Calculations on Mg2GeSiN4 in Pc with PBEsol yield a lattice constant a of 5.097 Å, a lattice constant b of 5.400 Å and a lattice constant c of 8.294 Å.
With HSE06@PBE, we obtain for the (112̄0) facet of CNNaO in R3m, rhombohedral (3.5 Å thick layer) a calculated smallest direct gap of 6.351 eV.
With PBE+D3(BJ), we obtain for CGe₂Si₃ in I4̄m2, tetragonal a density of states within about 0.4 eV of the Fermi level of 0.096 states/eV per atom.
Calculations on a substitutional Br impurity at the S site (Br_S) (site 1 of 3) in GeS₃SeSn in P1, triclinic (site fraction 1/18) with r²SCANh (remark: doubtful) yield a calculated widest gap near the Fermi level of 1.167 eV.
Calculations on a slab cut parallel to the (100) plane of BCoRe (ca. 8 Å thick, outermost cobalt exchanged for platinum) with PBE yield a work function of 5.4 eV.
With PBEsol0, we obtain for a neutral P vacancy in GaB3P4 in P-43m (32-atom cell) a calculated widest gap near the Fermi level of 0.385 eV, a calculated gap between filled and empty levels of 0.000 eV, a net spin moment of the cell of 1 μB and a largest spin moment on one atom of 0.118 μB.
Calculations on the (100) facet of Ge₂NiPd in Pmn2₁, orthorhombic (7.1 Å thick layer) with PBE yield a mean distance to the nearest neighbour of 2.396 Å, a distance between the film's outermost nuclei of 5.308 Å and a shortest distance between two atoms of 2.318 Å.
Calculations on Ag substituting for Ni (16-fold site) in AuBe5-type ZrNi5 in F-43m (20% Ag) with PBEsol yield a density of states within about 0.4 eV of the Fermi level of 0.694 states/eV per atom, a net spin moment of the cell of 0.000 μB and a largest spin moment on one atom of 0.000 μB.
With LDA, we obtain for the (101̄0) facet of C14 Fe₂Nb (8.1 Å thick layer) a density of states within about 0.2 eV of the Fermi level of 1.579 states/eV per atom, a spin polarisation near the Fermi level of -11.75 % and a largest spin moment on one atom of 2.032 μB.
With PET-OMat-S (machine-learned potential), we obtain for a substitutional N impurity at the C site (N_C) in C₄Si₃Sn in P4̄3m, cubic (site fraction 1/16) a substitution energy of -1.1 eV.
Calculations on CdMg₃O₄ in Pm3̄m, cubic with r²SCAN+rVV10 (remark: doubtful: it includes the strain energy of another functional's geometry) yield a formation energy of -2.5 eV/atom.
Calculations on the (001) facet of magnesium tantalate in P4₂/mnm, tetragonal (4.6 Å thick layer) with PBE yield a calculated smallest direct gap of 1.659 eV. Experimentally, bulk MgTa2O6 (P42/mnm) has a band gap of 4.28 eV (absorption edge in optical transmission).
With SevenNet-0 (machine-learned potential), we obtain for a substitutional As impurity at the S site (As_S) in B1 lead sulfide (site fraction 1/16) a substitution energy of 1.2 eV.
With optB88-vdW, we obtain for GeMg₂Se₄ in C2, monoclinic a volume of 27 Å³/atom.
Calculations on Bi substituting for Si (next to 3 Mo, 5 Si and 2 W) in WMoSi4 in P21/m (12.5% Bi) with r²SCAN yield a lattice constant a of 4.655 Å, a lattice constant b of 4.615 Å, a lattice constant c of 8.189 Å, a mean distance from the doped site to its 10 nearest neighbours of 2.813 Å and a change in volume per atom of 9.345 %.
With LDA, we obtain for a neutral Ge vacancy (site 5 of 7) in Ge7Si3 in R3m (30-atom cell, Si-rich) (remark: doubtful: it includes the strain energy of another functional's geometry) a formation energy of 2.8 eV.